DFT results

1. Y2ScAlO6 (P-6m2): GGA-PBEsol harmonic mean of the directional hole effective masses 1.414 m_e, shear modulus (VRH average) 76.84 GPa, Young's modulus (Voigt–Reuss–Hill average) 200.6 GPa, elastic constant C11 259.6 GPa, elastic constant C12 131.8 GPa
2. VO2 (I4_1/amd): GGA-PBEsol ρ 4.324 g/cm3, average nearest-neighbor distance 1.903 Å, length of lattice vector a 3.736 Å, unit-cell parameter c 9.130 Å, shortest interatomic distance involving V 1.903 Å; vs expt.: VO2 (P21/c): density 4.65 g/cm³ (specific gravity)
3. FeNi5O6 (C2/m): GGA-PBE (remark: not the ground state) E_f -0.55 eV atom⁻¹
4. Li2CuTeS3I (Cm), +1% biaxial strain in the (010) plane: GGA-PBE cell volume per atom 24.6 Å³/atom
5. Ge2N2O (Imm2): DFT-LDA cell volume per atom 13.6 Å³/atom; vs expt.: Ge2N2O (Cmc21): volume 13.68 Å³/atom (diffraction)
6. InGaPAs (R3m), +1.5% equibiaxial strain in (0001): GW (G0W0@PBEsol) (remark: doubtful: the gap is so narrow that the bands may be crossed or inverted) computed bandgap 0.07 eV
7. Sn2CdSeTe2 (P3m1): r²SCAN cell volume per atom 29.3 Å³/atom
8. ZnSiO3 (Cm): GGA-PBEsol mean first-shell distance at the Zn site 2.100 Å